When iron(II) orthosilicate in Pnma, no. 62 is calculated with PBE+U (remark: in its own antiferromagnetic order), the magnetic moment per atom is 0.00 μB per atom.
We ran revPBE on platinum in Fm-3m, no. 225 and found that its magnetic moment per atom is 0.00 μB per atom.
We ran revTPSS on trirutile-type nickel tantalate (remark: in its own antiferromagnetic order) and found that its magnetic moment per atom is 0.00 μB per atom.
When CsOs2O6 in Fd-3m, no. 227 is calculated with r²SCAN0 (remark: in its own antiferromagnetic order), the magnetic moment per atom is 0.00 μB per atom.
We ran PBE+D3 on Nb5Ge3 in I4/mcm and found that its magnetic moment per atom is 0.00 μB per atom.
We ran BLYP on BaV6O11 in P6_3/mmc, no. 194 and found that its magnetic moment per atom is 0.56 μB per atom.
We ran DFT (LDA) on hcp Gd in P63/mmc (remark: in its own antiferromagnetic order) and found that its magnetic moment per atom is 0.00 μB per atom. Experimentally, it has a saturation moment per atom of 7.63 μB (low-temperature saturation magnetization).
When Rh2VSn in I4/mmm, no. 139 is calculated with vdW-DF-cx, the magnetic moment per atom is 0.30 μB per atom.
When cubic Laves phase TaCo2 is calculated with BEEF-vdW, the magnetic moment per atom is 0.25 μB per atom.
When europium(III) tungstate in C2/c, no. 15 is calculated with PBE+D3 (remark: D3 may have made this false), the magnetic moment per atom is 0.71 μB per atom.
We ran SCAN on ScOs2 in P6_3/mmc, no. 194 and found that its magnetic moment per atom is 0.00 μB per atom.
We ran revPBE on L12 CrPt3 in Pm-3m, no. 221 and found that its magnetic moment per atom is 0.68 μB per atom. Experiment gives it a saturation moment per atom of 0.545 μB (Cu3Au type, 0 K, ordered state).